At the r²SCAN+rVV10 level, Os2SbP7 (space group P1) shows a V/N of 17.4 Å3/atom.

At the HSE06 level, pyrochlore Y2Ge2O7 (space group Fd-3m) shows a V/N of 11.0 Å3/atom. Experimentally, Y2Ge2O7 (P41212) has a volume of 13.02 Å³/atom (diffraction).

According to HSEsol, Mg7Be15Ga2Te24 (space group No. 1) has a V/N of 25.4 Å3/atom.

According to r²SCAN+U, CoV3O9 (space group No. 15) has a V/N of 15.0 Å3/atom.

According to r2SCAN, Zr3InC2Bi (space group No. 11) has a V/N of 18.7 Å3/atom.

At the r2SCAN level, Al12Hf35N25 (space group No. 12) shows a V/N of 13.7 Å3/atom.

At the r2SCAN level, Fe7Cu6Si3 (space group No. 123) shows a V/N of 11.4 Å3/atom.

According to r²SCAN+rVV10, Sc3SbS6 (space group C2/m) has a V/N of 22.4 Å3/atom.